Computed values

We ran HSE06+D3(BJ) on rhombohedral CF2Sc2 in R-3m (applied [11-20]–[0001] shear of +2.25%) and found that its calculated band gap is 1.83 eV. When monoclinic Cd6S2Se3Te in Pm (-0.8% uniaxial deformation along [001]) is calculated with GLLB-SC, the mean electron mass is 0.11 electron masses. We ran MS-PBEl on rhombohedral NaO4U in R-3m and found that its energy of formation is -2.35 eV per atom. We ran r²SCAN on trigonal Co3In2 in P-3m1 and found that its energy of formation is 0.15 eV per atom. We ran r²SCAN on tetragonal AlB4N5 in I-4 (-3% uniaxial deformation along [001]) and found that its calculated band gap is 4.24 eV. We ran r²SCAN on cubic FeMgMnV in F-43m (remark: doubtful) and found that its energy of formation is 0.05 eV per atom. We ran r²SCAN on tetragonal Cl4KTl in I41/a (+3% (100) biaxial strain) and found that its energy relative to the unstrained cell is 2.659 meV/atom and its mean in-plane stress, positive in tension is 0.530 GPa. When rhombohedral Bi3SbTe6 in R3m is calculated with DFT-LDA, the calculated band gap is 0.34 eV. When trigonal Cl6KNiRh in P-31m is calculated with PBEsol+SOC, the largest spin moment on one atom is 1.262 μB and the largest orbital moment on one atom, in size is 0.118 μB. We ran vdW-DF-cx on tetragonal Al5As2N3 in I4/mmm and found that its density of states within about 0.2 eV of the Fermi level is 0.141 states/eV per atom. When tetragonal NiPt5 in P4/mmm (AFM, alternating (001) planes) is calculated with HSE (remark: doubtful), the net moment is 0.34 μB per atom. We ran HSE on monoclinic Cl7FGe2Pb in Cm and found that its calculated band gap is 3.20 eV. We ran HSE on hexagonal Al3Ga2Mg3Pd in P-62m and found that its volume is 17.9 Å³ per atom. We ran PBEsol+D3(BJ) on zinc blende MgSe (applied [001]–[110] shear of +3.38%) and found that its mean electron mass is 0.19 electron masses. When monoclinic Cl5HSi2 in P21/c is calculated with DFT-LDA, the mean electron mass is 2.34 electron masses. We ran PET-OMat-S (machine-learned potential) on trigonal CTaTe2V in P3m1 (remark: doubtful: it includes the strain energy of another functional's geometry) and found that its energy of formation is -0.44 eV per atom. We ran SevenNet-l3i5 (machine-learned potential) on tetragonal PtW8 in I4/mmm and found that its lowest optical phonon at the zone centre (negative if imaginary) is 72.55 cm⁻¹. When monoclinic Nb2Se6Ti in C2/m is calculated with HSE06+D3(BJ), the energy of formation is -1.02 eV per atom. We ran PET-OMat-S (machine-learned potential) on BaSrNi2Rh4In8 in P2/m (remark: without LO-TO splitting) and found that its top optical phonon is 187 cm⁻¹. We ran MACE-MPA-0 (machine-learned potential) on tetragonal Fe2NNiPt in P4/mmm (remark: without LO-TO splitting) and found that its top optical phonon is 443 cm⁻¹. We ran r²SCAN on triclinic NbO6PbTa in P-1 (P-1 site ordering, fraction of unlike pairs = 67%) and found that its calculated band gap is 3.01 eV. We ran DFT-LDA on tetragonal Ir2Ta3 in P4/mmm and found that its density of states within about 0.2 eV of the Fermi level is 0.846 states/eV per atom. We ran HSE06@PBE on trigonal HgPbS2 in P3m1 (under 2 GPa pressure) and found that its calculated band gap is 1.43 eV. When tetragonal Cl2CuO2Sr2 in I4/mmm is calculated with r²SCAN+rVV10, the volume is 17.4 Å³ per atom. In the lab, Cl2CuO2Sr2 (I4/mmm) shows a volume of 17.63 Å³/atom (diffraction).